Compound	Space group	Case	Theory	Remark	Result	experimental value
Ta2RuV2N5	P3m1	-	GGA-PBEsol	-	density of states within about 0.2 eV of the Fermi level 0.362 states/eV per atom	-
TaNiCuAl	F-43m	on the lattice of TaIrCuAl	LDA	-	density of states within about 0.2 eV of the Fermi level 0.495 states/eV per atom; mean Fermi velocity 4.277 10⁵ m/s; largest spin moment on one atom 0.000 μB	-
YbHgSn	P6₃mc	+1% biaxial strain in the (0001) plane	r2SCAN+SOC	doubtful	density of states within about 0.2 eV of the Fermi level 3.253 states/eV per atom	-
NbPd₆Ga	P4/mmm	-	HSE06	-	density of states within about 0.2 eV of the Fermi level 0.174 states/eV per atom	-
AgCuAl₂	Cm	-	HSE06	-	density of states within about 0.2 eV of the Fermi level 0.282 states/eV per atom; mean Fermi velocity 10.12 10⁵ m/s	-
Ni₂AuZn₃	P4/mmm	-	WC	-	density of states within about 0.2 eV of the Fermi level 0.413 states/eV per atom	-
MnFe2	Cmcm	+1.2% biaxial strain in the (100) plane	LDA	-	density of states within about 0.2 eV of the Fermi level 1.231 states/eV per atom	-
AgRuAu₂	I-4m2	-	HSE06	-	density of states within about 0.2 eV of the Fermi level 0.462 states/eV per atom; spin polarisation near the Fermi level -56.79 %; shear modulus (Hill average) 31.42 GPa; Young's modulus (Hill average) 87.69 GPa; elastic constant C11 158.8 GPa; elastic constant C12 138.0 GPa	-
ordered AlSb₀.₇₅As₀.₂₅	R-3m	at 6 GPa	GGA-PBEsol	-	density of states within about 0.2 eV of the Fermi level 0.379 states/eV per atom	-
Sc₂ZnGa	Fm-3m	-	r²SCAN	-	density of states within about 0.2 eV of the Fermi level 0.611 states/eV per atom; mean Fermi velocity 3.501 10⁵ m/s	-
TiPtCu₄	F-43m	-	HSE06	-	density of states within about 0.2 eV of the Fermi level 0.246 states/eV per atom; shear modulus (Hill average) 58.86 GPa; Young's modulus (Hill average) 158.6 GPa; elastic constant C11 268.0 GPa; elastic constant C12 125.0 GPa; elastic constant C44 51.68 GPa	-
beta-FeB	Pnma	-	OFR2	-	density of states within about 0.2 eV of the Fermi level 0.817 states/eV per atom; spin polarisation near the Fermi level -40.87 %; largest spin moment on one atom 1.509 μB	ordered moment 1.1 μB (for Fe, 4 K, magnetisation)
Ti₄GaC₂S	P-6m2	-	r²SCAN	-	density of states within about 0.2 eV of the Fermi level 0.275 states/eV per atom	-
Zr₂MoCu	P4/mmm	on the lattice of Zr2MoAu	GGA-PBEsol	-	density of states within about 0.2 eV of the Fermi level 0.958 states/eV per atom; mean Fermi velocity 3.500 10⁵ m/s	-
Co₂C	Pnnm	+1.2% uniaxial strain along [100]	r2SCAN+rVV10	-	density of states within about 0.2 eV of the Fermi level 0.909 states/eV per atom; energy relative to the unstrained cell 0.894 meV/atom; uniaxial stress, positive in tension 2.811 GPa	-
ScPdAuZn	F-43m	-	mBEEF	-	density of states within about 0.2 eV of the Fermi level 0.433 states/eV per atom; mean Fermi velocity 7.571 10⁵ m/s	-
AuRhCuZn	F-43m	-	LDA	-	density of states within about 0.2 eV of the Fermi level 0.219 states/eV per atom; mean Fermi velocity 8.041 10⁵ m/s	-
PdSn	Cmcm	-	BEEF-vdW	-	density of states within about 0.2 eV of the Fermi level 0.412 states/eV per atom; mean Fermi velocity 7.077 10⁵ m/s	-
PtCu₂Al	P2/m	-	r2SCAN+SOC	-	density of states within about 0.2 eV of the Fermi level 0.309 states/eV per atom; mean Fermi velocity 6.817 10⁵ m/s	-
IrSi2	I4/mcm	-	OFR2	-	density of states within about 0.2 eV of the Fermi level 0.289 states/eV per atom	-
Nb₂Cr₃Mo	R-3m	+1% biaxial strain in the (0001) plane, other dimensions held	MN15-L	-	density of states within about 0.2 eV of the Fermi level 1.159 states/eV per atom	-
VPd₂Cu	P4/mmm	-	PBEsol+SOC	-	density of states within about 0.2 eV of the Fermi level 0.860 states/eV per atom	-
AgTaNb₂W₄	C2/m	-	rev-vdW-DF2	-	density of states within about 0.2 eV of the Fermi level 0.772 states/eV per atom	-
HfZnAl₂	I4/mmm	-	AM05+SOC	-	density of states within about 0.2 eV of the Fermi level 0.667 states/eV per atom; mean Fermi velocity 4.742 10⁵ m/s	-